Calculated properties

Ge7Si in Pmm2, orthorhombic by GFN1-xTB (tight binding) (remark: doubtful: the gap is so narrow that the bands may be crossed or inverted) => calculated band gap 0.10 eV
Mg2GeSiO6 in Cc, -1.2% biaxial strain in the (010) plane by HSE06@PBE => calculated band gap 5.31 eV
ScAgO2 in P63/mmc by HSE03 => calculated band gap 3.29 eV [experiment: ScAgO2 (R-3m): optical gap = 3.8 eV (powder, diffuse reflectance)]
Sb2Ge3O9, nanosheet, uniaxial strain of +1.5% in the sheet plane, transverse to the shortest primitive vector by PBE0@PBE => calculated band gap 6.32 eV
LiZnAuSn in F-43m, cubic, at 4.5 GPa by r2SCAN meta-GGA => calculated band gap 0.00 eV
Ba2TiZrO6 in P4/mmm, tetragonal by HSE03 => calculated band gap 2.93 eV [experiment: Ba2TiZrO6 (alloy, Pm-3m): band gap = 3.3 eV (diffuse reflectance)]
Ba2ZrPbO6 in P4/mmm, tetragonal by r2SCAN meta-GGA => calculated band gap 1.82 eV
Li2ScVRh4 in R-3m, rhombohedral by DFT (PBEsol) => calculated band gap 0.00 eV
InAl2Sb3 in I-4m2 by HSE06@PBE => calculated band gap 1.60 eV
zinc-blende AlP in F-43m, cubic by PBE0 => calculated band gap 3.08 eV [experiment: band gap = 2.45 eV (zincblende, 298 K, indirect)]
α-NaFeO2-type NaInO2 in R-3m, on the lattice of CuInO2 by GW (G0W0 from PBE) => calculated band gap 2.09 eV [experiment: unstrained NaInO2 (rhombohedral delafossite, R-3m): band gap = 3.9 eV (powder, diffuse reflectance spectroscopy)]
GeSnO4 in Cmmm, orthorhombic by GW (G0W0 from PBEsol) => calculated band gap 2.13 eV
Co3NiSi8 in R-3m, -0.5% uniaxial strain along [11-20] by DFT (PBE) => calculated band gap 0.00 eV
Pt2Ni2SiGe3 in Pm, monoclinic, -3% equibiaxial strain in (001) by DFT (PBEsol) => calculated band gap 0.00 eV
BAlAsBi in P3m1, trigonal, lattice fixed to that of BAlAsSb by DFT (PBE) => calculated band gap 0.25 eV
2H-GaSb, (0001)-plane biaxial strain: +1%, cell clamped out of plane by r2SCAN meta-GGA => calculated band gap 0.34 eV [experiment: GaSb (P63mc): band gap = 0.84 eV (nanostructure, monochromated valence EELS onset)]
rutile GeO2, +2% equibiaxial strain in (100) by HSE06 hybrid DFT => calculated band gap 3.30 eV [experiment: unstrained GeO2 (rutile, P42/mnm): band gap = 4.68 eV]
PbZrO3 in P4mm, tetragonal by GW (G0W0 from PBE) => calculated band gap 2.85 eV
Lu2ScAlO6 in P4/mmm, tetragonal by HSE06 hybrid DFT => calculated band gap 4.12 eV
CdAlS2Cl in P2/m, monoclinic by DFT-LDA => calculated band gap 1.23 eV
TaW2N3 in P-6m2, +2% biaxial strain in the (0001) plane by DFT (PBEsol) => calculated band gap 0.00 eV
ZnSe in P63mc, hexagonal by HSE06@PBE => calculated band gap 2.13 eV [experiment: ZnSe (cubic, F-43m): band gap = 2.6 eV]
Zr2HfO6 in I4/mmm, tetragonal, at 6 GPa by vdW-DF-cx => calculated band gap 3.38 eV
MoS2, nanosheet, biaxial strain ε∥ = +1.2% by DFT (PBE) => calculated band gap 1.35 eV
LaHfNO2 in Pmma, at 9 GPa by PBE0@PBE => calculated band gap 3.20 eV [experiment: LaHfNO2 (Pnma) at ambient pressure: band gap = 3.35 eV]
Pt4GeSi3 in Pm, monoclinic, -1.2% equibiaxial strain in (100) by DFT (PBE) => calculated band gap 0.00 eV
Cs3HI2 in P4/mmm by DFT (PBE) => calculated band gap 3.01 eV
K2NaCl3 in I4/mmm, tetragonal, -2% equibiaxial strain in (001) by WC => calculated band gap 4.90 eV
Ge3Si in C2/m, monoclinic, -1% equibiaxial strain in (001) by DFT (PBEsol) => calculated band gap 0.00 eV
Ga5P2As3 in I-4m2, tetragonal by revTPSS => calculated band gap 0.83 eV [experiment: GaAs0.6P0.4 (alloy, F-43m): band gap = 1.91 eV (300 K)]
WMoO6 in P4/nmm by HSE06@PBE => calculated band gap 1.79 eV
Hf2Ta3WC6 in Cm, monoclinic by DFT (PBEsol) => calculated band gap 0.00 eV